When ZrSiO<sub>4</sub> [No. 149] is calculated with PBE, the ΔE<sub>f</sub> is -2.98 eV per atom. Experiment gives ZrSiO4 (I41/amd) a formation enthalpy of -2024 kJ/mol, or -3.496 eV/atom (298 K, NIST-JANAF thermochemical tables).

When ordered InP<sub>0.5</sub>As<sub>0.5</sub> [No. 115] (biaxially strained by +1.2% in the (001) plane) is calculated with PBE+D3, the V/N is 27.9 Å³ per atom.

When Mg2SnSe3 [Immm] is calculated with PBEsol (remark: without LO-TO splitting), the highest phonon wavenumber at q = 0 (without LO–TO splitting) is 237 1/cm.

We ran PBE+U on inverse spinel Co2SnO4 [Imma] and found that its largest atomic spin magnetic moment is 2.690 μB. Measurements on Co2SnO4 (alloy, Fd-3m) find an ordered moment of 2.18 μB (for Co, 1.6 K, neutron powder diffraction).

We ran r2SCAN+rVV10 on GePb3C4 [Pmm2] and found that its V/N is 16.9 Å³ per atom.

We ran HSE06 on ordered CuIn<sub>0.5</sub>Al<sub>0.5</sub>O<sub>2</sub> [No. 164] and found that its calculated minimum vertical band gap is 3.419 eV.

When GeSi<sub>2</sub>O<sub>6</sub> [No. 5] is calculated with MACE-MPA-0 (machine-learned potential), the V/N is 13.6 Å³ per atom.

We ran rev-vdW-DF2 on ScGe<sub>2</sub>SbTe<sub>5</sub> [No. 156] (uniaxial [11-20] strain of -0.5%) and found that its ⟨ε<sub>⊥</sub>⟩ is 0.134 %.

When wurtzite AlAs ((0001)-plane biaxial strain: +3%, cell clamped out of plane) is calculated with CHGNet 0.3.0 (machine-learned potential) (remark: without LO-TO splitting), the highest phonon wavenumber at q = 0 (without LO–TO splitting) is 213 1/cm. As measured, unstrained AlAs (zinc blende, F-43m) has a highest zone-centre phonon of 363 cm⁻¹ (Raman).

When a sheet of TaNbSe2S2I4 (+3% uniaxial strain in its plane, at right angles to a shortest lattice vector, other dimensions held) is calculated with PET-OMAD-S (machine-learned potential), the strain energy E<sub>s</sub> is 4.385 meV atom⁻¹ and the σ<sub>2D</sub> (uniaxial, tensile positive) is 1.099 N/m.

When In2O [Pn-3m] is calculated with PBE, the lowest optical-branch frequency at the BZ center (negative for an imaginary mode) is -85.32 1/cm.

When Ni<sub>3</sub>O<sub>4</sub> spinel (under 8 GPa) is calculated with MACE-MPA-0 (machine-learned potential), the V/N is 9.5 Å³ per atom.

We ran MACE-MPA-0+D3(BJ) (machine-learned potential) on GaLuO3 [R3c] (remark: without LO-TO splitting) and found that its highest phonon wavenumber at q = 0 (without LO–TO splitting) is 636 1/cm.

When a sheet of TaMoSe4 (-1% uniaxial strain in its plane, at right angles to a shortest lattice vector) is calculated with r2SCAN, the unit-cell edge length a is 3.417 Å, the length of lattice vector b is 5.852 Å, the average nearest-neighbour interatomic distance is 2.554 Å, the thickness t measured between outermost atomic centres is 3.334 Å, the shortest Se–neighbor distance in the first coordination shell is 2.546 Å and the longest Se–neighbour distance in the first coordination sphere is 2.585 Å.

We ran PET-OMat-S (machine-learned potential) on Bi2RuTiO6 [R-3] and found that its G<sub>H</sub> is 57.85 GPa, its Young's modulus (Voigt–Reuss–Hill average) is 151.7 GPa, its Poisson's ratio (Hill) is 0.311, its longitudinal acoustic velocity (polycrystalline average) is 4.863 km s⁻¹, its transverse sound velocity v<sub>t</sub> of the polycrystalline aggregate is 2.547 km s⁻¹ and its Debye characteristic temperature from elastic data is 367.0 K.

When a two-dimensional structure of SnZrS<sub>4</sub> (uniaxial ΔL/L<sub>0</sub> = +1.6% along the in-plane direction orthogonal to a shortest lattice vector) is calculated with PBEsol, the VBM depth below vacuum is 6.50 eV.